At the DFT (r2SCAN) level, rhombohedral Zn2STe [R3m] shows a lattice parameter a of 4.073 Å, a length of lattice vector c of 60.04 Å, a D_calc of 5.032 g/cc and an average nearest-neighbor distance of 2.430 Å.

At the DFT (r2SCAN) level, hexagonal Al2SbAs [P-6m2] shows a lattice parameter a of 3.849 Å, a length of lattice vector c of 19.39 Å, a D_calc of 5.021 g/cc and an average nearest-neighbor distance of 2.708 Å.

At the DFT-PBEsol level, trigonal Co2AuCu2In [P3m1] (pressure: 8 GPa) shows a lattice parameter a of 4.145 Å, a length of lattice vector c of 5.155 Å, a D_calc of 12.05 g/cc, an average nearest-neighbor distance of 2.509 Å, a shortest bond length from Co to its first coordination sphere of 2.504 Å and a maximum first-shell Co–neighbour separation r_max of 2.922 Å.

At the rev-vdW-DF2 level, trigonal Sn2WMoS8 [P3m1] (ε_[1-100] = -0.5%, uniaxial) shows a lattice parameter a of 3.372 Å, a shortest bond length from Mo to its first coordination sphere of 2.459 Å and a maximum first-shell Mo–neighbour separation r_max of 2.467 Å.

According to DFT (r2SCAN), TaMo5W3 [Imm2] has a lattice parameter a of 3.173 Å, a b lattice parameter of 9.529 Å, a length of lattice vector c of 9.532 Å, a D_calc of 13.97 g/cc and an average nearest-neighbor distance of 2.727 Å.

At the DFT-PBEsol level, cubic Mn4Co8ZnIn3 [Pm-3m] shows a lattice parameter a of 5.817 Å, a D_calc of 9.289 g/cc, an average nearest-neighbor distance of 2.469 Å, a shortest bond length from Mn to its first coordination sphere of 2.487 Å and a maximum first-shell Mn–neighbour separation r_max of 2.909 Å.

According to DFT (r2SCAN), monoclinic Ti3B2O [C2/m] has a lattice parameter a of 5.393 Å, a b lattice parameter of 9.358 Å, a length of lattice vector c of 5.433 Å, a D_calc of 4.653 g/cc, an average nearest-neighbor distance of 2.197 Å and a conventional unit-cell parameter β of 109.4 degrees.

At the DFT (r2SCAN) level, orthorhombic silver metasilicate [P212121] (ε_[010] = +0.8%, uniaxial) shows a lattice parameter a of 4.542 Å, a b lattice parameter of 7.038 Å, a length of lattice vector c of 10.10 Å, a D_calc of 6.005 g/cc, an average nearest-neighbor distance of 1.821 Å and a shortest bond length from Ag to its first coordination sphere of 2.144 Å. When Ag2SiO3 (P212121) is measured, a = 4.527, b = 7.108, c = 9.959 Å (diffraction, on the paper's own axes). When unstrained Ag2SiO3 (orthorhombic, P212121) is measured, the density is 6070 kg/m³.

At the DFT (r2SCAN) level, orthorhombic LaPtGe2 [Cmcm] (ε_[010] = +3.6%, uniaxial) shows a lattice parameter a of 4.367 Å, a b lattice parameter of 17.92 Å, a length of lattice vector c of 4.365 Å, a D_calc of 9.318 g/cc, an average nearest-neighbor distance of 2.719 Å and a shortest bond length from Ge to its first coordination sphere of 2.503 Å. As measured, LaPtGe2 (Cmcm) has a = 4.377, b = 17.186, c = 4.394 Å (X-ray diffraction, on the paper's own axes).

At the DFT (r2SCAN) level, SiSn [P63mc] (+1% biaxial strain in the (0001) plane) shows a lattice parameter a of 4.280 Å, a length of lattice vector c of 6.969 Å, a D_calc of 4.410 g/cc, an average nearest-neighbor distance of 2.618 Å, a shortest bond length from Si to its first coordination sphere of 2.618 Å and a maximum first-shell Si–neighbour separation r_max of 2.619 Å.

According to DFT-PBEsol, Mn2Ga3 [P4/m] (spins alternating (001) planes) has a lattice parameter a of 6.057 Å, a length of lattice vector c of 3.691 Å, a D_calc of 7.823 g/cc and an average nearest-neighbor distance of 2.584 Å.

According to hybrid DFT (HSE06), Mg4Hg3S6Se [R3m] has a lattice parameter a of 4.118 Å, a length of lattice vector c of 70.25 Å, a D_calc of 4.686 g/cc and an average nearest-neighbor distance of 2.486 Å.

According to DFT (r2SCAN), Hf2Ti2MoIr3 [I-4m2] has a lattice parameter a of 4.536 Å, a length of lattice vector c of 12.60 Å, a D_calc of 14.41 g/cc, an average nearest-neighbor distance of 2.757 Å, a shortest bond length from Ti to its first coordination sphere of 2.756 Å and a maximum first-shell Ti–neighbour separation r_max of 3.208 Å.

At the hybrid DFT (HSE06) level, chalcopyrite zinc tin phosphide (under biaxial strain of -1% in the (001) plane) shows a lattice parameter a of 5.609 Å, a length of lattice vector c of 11.45 Å, a D_calc of 4.539 g/cc, an average nearest-neighbor distance of 2.417 Å, a shortest bond length from Sn to its first coordination sphere of 2.506 Å and a maximum first-shell Sn–neighbour separation r_max of 2.506 Å. Measurements on unstrained ZnSnP2 (chalcopyrite, I-42d) find a = 5.651, c = 11.302 Å (ordered, X-ray diffraction) and a density of 4.53 g/cm³ (from lattice constants).

At the hybrid DFT (HSE06) level, Ge4STe3 [R3m] (-0.5% biaxial strain in the (0001) plane) shows a lattice parameter a of 8.156 Å, a length of lattice vector c of 10.95 Å, a D_calc of 5.568 g/cc, an average nearest-neighbor distance of 2.620 Å, a shortest bond length from Ge to its first coordination sphere of 2.455 Å and a maximum first-shell Ge–neighbour separation r_max of 3.199 Å.

According to r2SCAN+D3(BJ), NbMo3Se6Te2 [Cm] has a lattice parameter a of 27.46 Å, a b lattice parameter of 3.366 Å, a length of lattice vector c of 5.873 Å, a D_calc of 6.944 g/cc, an average nearest-neighbor distance of 2.570 Å and a conventional unit-cell parameter β of 102.1 degrees.

At the DFT (r2SCAN) level, orthorhombic Ta2TiMoSi4 [Pmm2] (ε_[010] = -1%, uniaxial) shows a lattice parameter a of 3.003 Å, a b lattice parameter of 7.833 Å, a length of lattice vector c of 5.200 Å, a D_calc of 8.389 g/cc, an average nearest-neighbor distance of 2.579 Å and a shortest bond length from Mo to its first coordination sphere of 2.546 Å.

At the DFT (r2SCAN) level, B2 TiRu [Pm-3m] (ε_[111] = -0.5%, uniaxial) shows a lattice parameter a of 3.068 Å, a D_calc of 8.565 g/cc, an average nearest-neighbor distance of 2.645 Å, a shortest bond length from Ru to its first coordination sphere of 2.645 Å, a maximum first-shell Ru–neighbour separation r_max of 2.661 Å and a mean strain normal to the load axis of 0.166 %. Experimentally, unstrained TiRu (CsCl type, Pm-3m) has a = 3.06 Å.

At the DFT (r2SCAN) level, trigonal Hg3Zn3Se4Te2 [P3m1] (under biaxial strain of +2% in the (0001) plane) shows a lattice parameter a of 4.367 Å, a length of lattice vector c of 20.83 Å, a D_calc of 6.607 g/cc, an average nearest-neighbor distance of 2.585 Å, a shortest bond length from Te to its first coordination sphere of 2.651 Å and a maximum first-shell Te–neighbour separation r_max of 2.794 Å.

According to hybrid DFT (HSE06), monoclinic Sc3InGa2Al4N10 [C2] has a lattice parameter a of 4.586 Å, a b lattice parameter of 23.19 Å, a length of lattice vector c of 4.585 Å, a D_calc of 4.339 g/cc, an average nearest-neighbor distance of 1.970 Å and a conventional unit-cell parameter β of 90.05 degrees.

At the DFT-PBEsol level, corundum-type Mg4Ta2O9 shows a lattice parameter a of 5.159 Å, a length of lattice vector c of 14.01 Å, a D_calc of 6.201 g/cc, an average nearest-neighbor distance of 1.968 Å, a shortest bond length from O to its first coordination sphere of 1.907 Å and a maximum first-shell O–neighbour separation r_max of 2.189 Å. As measured, it has a = 5.161, c = 14.043 Å.

At the DFT-PBEsol level, tetragonal Mg2GdAg [I4/mmm] (pressure: 4.5 GPa) shows a lattice parameter a of 4.816 Å, a length of lattice vector c of 6.844 Å, a D_calc of 6.564 g/cc, an average nearest-neighbor distance of 2.954 Å, a shortest bond length from Gd to its first coordination sphere of 2.954 Å and a maximum first-shell Gd–neighbour separation r_max of 2.954 Å.

At the DFT (r2SCAN) level, Sr2YTaO6 [P21/c] (at 8 GPa) shows a lattice parameter a of 5.727 Å, a b lattice parameter of 5.795 Å, a length of lattice vector c of 9.926 Å, a D_calc of 6.666 g/cc and an average nearest-neighbor distance of 2.100 Å.

At the r2SCAN+D3(BJ) level, trigonal ZrTi4Se10 [P-3m1] shows a lattice parameter a of 3.589 Å, a length of lattice vector c of 30.26 Å, a D_calc of 5.274 g/cc, an average nearest-neighbor distance of 2.577 Å, a shortest bond length from Zr to its first coordination sphere of 2.652 Å and a maximum first-shell Zr–neighbour separation r_max of 2.652 Å.